Simulation summary

Formula & Symmetry & Case & experimental value & Method & Remark & Result \\
\hline
Li2PdAl intermetallic & F-43m & (110) facet, 8.6 Å film & - & r²SCAN & doubtful & density of states within about 0.2 eV of the Fermi level 0.430 states/eV per atom \\
CuAl2 (copper dialuminide) & P-3m1 & Ag_Cu, 1 in 9 & - & PBEsol & doubtful & density of states within about 0.4 eV of the Fermi level 0.254 states/eV per atom \\
iridium cobalt cadmium silicide IrCoCdSi & P4mm & (110) facet, 4.0 Å film & - & optB88-vdW & - & work function 4.7 eV \\
NbWSe2Te2 & P-6m2 & - & - & vdW-DF & doubtful: it includes the strain energy of another functional's geometry & formation energy -0.3 eV per atom \\
spinel cadmium stannate & - & - & - & HSE06@PBE & - & calculated band gap 1.7 eV \\
Ge4SSeTe2 & Pm & - & - & r²SCAN & doubtful: it includes the strain energy of another functional's geometry & formation energy -0.1 eV per atom \\
AgAl3 intermetallic & C2/m & (010) facet, 5.9 Å film & - & PW91 & doubtful: it includes the strain energy of another functional's geometry & surface energy 0.8 J/m² \\
WMoCuAl5 & P4/mmm & neutral Cu vacancy, 32-atom cell, from the pure elements & - & PBE & - & formation energy 1.4 eV \\
FeCo2Pd intermetallic & P4mm & (110) facet, 5.6 Å film & - & PBE & - & density of states within about 0.2 eV of the Fermi level 1.005 states/eV per atom; spin polarisation near the Fermi level -70.91 %; largest spin moment on one atom 3.007 μB \\
Al4GeO8 & C2/m & - & - & LDA & doubtful: it includes the strain energy of another functional's geometry & formation energy -3.1 eV per atom \\
cubic strontium disilicide & - & - & volume = 23.04 Å³/atom (diffraction) & PBEsol & - & volume 23 Å³ per atom \\
TiTaSi4 & F222 & (110) surface, 8.3 Å film & - & WC & - & density of states within about 0.2 eV of the Fermi level 0.551 states/eV per atom \\
hafnium zirconium silicide HfZrSi2 & - & (100) thin film, about 11 Å thick (on the ordered crystal's own axes), with Ti for the outermost Zr & - & PBEsol & - & work function 4.1 eV \\
BiSbSTe2 & R3m & atomically thin sheet, 1 layer & - & PBEsol+D3(BJ) & doubtful & electron affinity 4.3 eV \\
cristobalite-type boron arsenate & I-4 & neutral As_B, 30-atom cell & - & r²SCAN & - & mean outward shift of the defect site's first shell of neighbours 0.293 Å; largest shift of a host atom 0.788 Å \\
Te (tellurium) & Pm-3m & - & Te (P3221): volume = 33.77 Å³/atom (diffraction) & PBE+D3 & - & volume 33 Å³ per atom \\
cadmium zinc selenide CdZn4Se5 & I-4m2 & (100) facet, 6.2 Å film & - & PBE & - & mean distance to the nearest neighbour 2.465 Å; distance between the film's outermost nuclei 4.590 Å; shortest distance between two atoms 2.426 Å \\
yttrium scandium nitride YSc4N5 & C2/m & - & - & PBE & - & lattice constant a 10.78 Å; lattice constant b 3.249 Å; lattice constant c 7.972 Å; density 4.630 g/cm³; mean distance to the nearest neighbour 2.236 Å; β of the conventional cell 119.5 ° \\
calcite-type iron borate & - & neutral O_i, 40-atom cell & - & r²SCAN & - & net spin moment of the cell 0.000 μB; largest spin moment on one atom 3.921 μB \\
yttrium tantalum niobium oxide Y2TaNbO8 & P1 & - & - & LDA & doubtful: it includes the strain energy of another functional's geometry & energy of mixing from YNbO4 and YTaO4 in the P21 structure 0.112 meV/atom \\
(100) GeSiO4 surface & P-42_1m & 8.7 Å film & - & HSE06 & - & electron affinity 5.0 eV \\
Cu2WS2Se2 & Fmm2 & atomically thin sheet, 2 layers & - & PBE+D3(BJ) & doubtful & electron affinity 3.9 eV \\
K2TaNbO6 & R3m & - & - & PBE & - & volume 13 Å³ per atom \\
(11-20) Zn3GeO4 surface & R3m & 8.5 Å film & - & PBE & - & mean distance to the nearest neighbour 1.912 Å; distance between the film's outermost nuclei 8.071 Å; shortest distance between two atoms 1.834 Å \\
Ag (silver) & - & (0001) thin film, about 12 Å thick, with Al for the outermost Ag & - & PBE & - & density of states within about 0.2 eV of the Fermi level 0.331 states/eV per atom \\
GaAl4As3Sb2 & R3m & - & - & PET-OMat-S (machine-learned potential) & without LO-TO splitting & highest zone-center phonon 360 cm⁻¹ \\
sodium lanthanum hafnium oxide NaLaHf2O6 & Imm2 & - & - & SevenNet-0 (machine-learned potential) & - & highest zone-centre vibration of the computed cell 776.5 cm⁻¹ \\
lithium cobalt fluoride LiCoF4 & P2_1/c & neutral Vac_Co, 36-atom cell & - & PBE & not the ground state & mean outward shift of the defect site's first shell of neighbours 0.241 Å; largest shift of a host atom 0.415 Å \\
Bi3SbSe3Te3 & - & sheet & - & HSE06 & doubtful & electron affinity 4.8 eV \\
(010) PtNiGeSi surface & Pmc2_1 & 18.0 Å film & - & revPBE & - & work function 4.4 eV \\
gallium aluminum oxide GaAlO3 & R-3 & (0001) facet, 4.5 Å film & GaAlO3 (alloy, R-3c): band gap = 6.45 eV (film, XPS energy-loss onset) & PBE & - & calculated band gap 2.7 eV \\
zirconium titanium niobium nitride Zr2Ti2NbN5 & C2/m & - & - & MACE-MPA-0 (machine-learned potential) & without LO-TO splitting & highest zone-center phonon 532 cm⁻¹ \\